Compound & Symmetry & Method & Result & experiment \\
\hline
Cu32 Ga1 Ge3 Li16 Si12 & Fmmm, No. 69 & r²SCAN, from the optical spectrum & plasma energy of the free electrons 6.02 eV & - \\
Bi2 K1 Te3 Y4 & R$\bar{3}$m, No. 166 & r²SCAN+rVV10 & net magnetic moment 0.00 μB/atom & - \\
CaCdO2 & R-3m & DFT (r2SCAN) & computed band gap 2.47 eV & Cd0.5Ca0.5O (alloy, Fm-3m): optical gap 2.83 eV \\
Pb1 Pt1 Ti6 & Pm$\bar{3}$, No. 200 & DFT (PBEsol) & logarithmic mean energy of the phonons that couple 19.5 meV; London penetration depth without defects 92 nm; coherence length without defects 24 nm; spread of the superconducting gap over the Fermi surface 35 %; product of λ and the phonons' mean square energy 347 meV² & - \\